Simulation summary

tetragonal ordered In0.5Ga0.5As0.5P0.5 (space group P-4m2) (ε_[001] = +0.75%, uniaxial) was studied in HSE06 hybrid DFT (remark: without LO-TO splitting), where its highest phonon wavenumber at q = 0 (without LO–TO splitting) equals 352 cm^-1.
Within r²SCAN+D3(BJ), orthorhombic InNbO4 (indium orthoniobate) (space group Pnc2) (+2.4% equibiaxial strain in (001)) is found to have a lowest zone-center optical phonon frequency (negative if imaginary) of 124.4 cm^-1, an ε_∞ (isotropic average) of 4.922 and a long-wavelength refractive index n_∞ averaged over polarisation directions of 2.219.
cubic AgAuZrMg (space group F-43m) was studied in r2SCAN meta-GGA, where its bulk resistivity at room temperature equals 25.9 μΩ·cm.
Within r2SCAN meta-GGA, rhombohedral La2MgSiO6 (space group R-3) is found to have a harmonic average of the effective mass of holes over crystal directions of 1.788 mₑ.
LaAuZnGa2 (space group I-4m2) was studied in vdW-DF-cx, where its mean density of states in a window of roughly ±0.2 eV centred on E_F equals 0.364 states/eV per atom.
w-BN (space group P63mc) (+1% biaxial strain in the (11-20) plane) was studied in HSE06 hybrid DFT, where its calculated band gap equals 6.63 eV. Experimentally, unstrained BN (hexagonal, P63/mmc) has a band gap of 5.97 eV (single crystal).
Within MACE-MPA-0 (machine-learned potential), orthorhombic CrHf2N3 (space group Immm) (+0.75% equibiaxial strain in (001)) (remark: without LO-TO splitting) is found to have a highest phonon wavenumber at q = 0 (without LO–TO splitting) of 506 cm^-1.
tetragonal SrPbO3 (strontium metaplumbate) (space group I4/mcm) was studied in r²SCAN50, where its calculated band gap equals 3.72 eV. Measurements on SrPbO3 (Pnma) find a band gap of 1.76 eV (optical).
Within HSE06 hybrid DFT, monoclinic ordered Al0.5Sc0.5N (space group C2/m) is found to have a calculated band gap of 1.90 eV.
Within vdW-DF-C09, tetragonal ordered In0.25Ga0.25Al0.5N (space group I-42m) is found to have a calculated band gap of 2.04 eV.
Within HSE06 hybrid DFT, Al2GeS (space group I-42d) (-0.5% biaxial strain in the (110) plane) is found to have a lowest zone-center optical phonon frequency (negative if imaginary) of 99.94 cm^-1.
Within r²SCAN+SOC, ZrRhPdAg (space group Pmmm) is found to have a calculated band gap of 0.00 eV.
orthorhombic ZnTiO3 (zinc metatitanate) (space group Cmc21) was studied in rigid-ion Morse (force field) (remark: doubtful: it relaxed to a cell whose proportions differ from the given one's by over 8%; without LO-TO splitting), where its highest phonon wavenumber at q = 0 (without LO–TO splitting) equals 844 cm^-1.
Within SevenNet-l3i5 (machine-learned potential), TiNb5 (space group Cmmm) (remark: doubtful: it relaxed to a cell whose proportions differ from the given one's by over 8%) is found to have a lowest zone-center optical phonon frequency (negative if imaginary) of 86.41 cm^-1.
Within DFT (PBEsol), Al3N2P (space group P3m1) is found to have a C33 of 314.0 GPa, a C44 of 47.65 GPa, a Voigt-Reuss-Hill Poisson ratio ν_VRH of 0.301, a calculated Vickers hardness (empirical relation) of 8.965 GPa, a longitudinal sound speed in the polycrystalline material of 8.436 km s⁻¹ and an isotropic aggregate V_S of 4.497 km s⁻¹.
tetragonal Ru2SrGeAs (space group I4mm) (+3% equibiaxial strain in (001)) was studied in PET-OMat-S (machine-learned potential), where its E(ε) − E(0) equals 24.48 meV atom⁻¹ and its average in-plane normal stress (+ tensile, − compressive) equals 6.470 GPa.